Calculated properties

SCAN gives titanium orthosilicate in #65 a ΔE<sub>f</sub> of -3.11 eV/atom.
DFT (r2SCAN) gives CuRuTi<sub>2</sub> in #123 (remark: doubtful: it includes the strain energy of another functional's geometry) a ΔE<sub>f</sub> of -0.43 eV/atom.
PW91 predicts that HfGeO4 in P-421m (remark: doubtful: it includes the strain energy of another functional's geometry) has a ΔE<sub>f</sub> of -2.49 eV/atom.
Experiment gives Ti3Al (P63/mmc) a formation enthalpy of -100 kJ/mol. DFT (r2SCAN) predicts that α2-trititanium aluminide (remark: doubtful: it includes the strain energy of another functional's geometry) has a ΔE<sub>f</sub> of -0.31 eV/atom.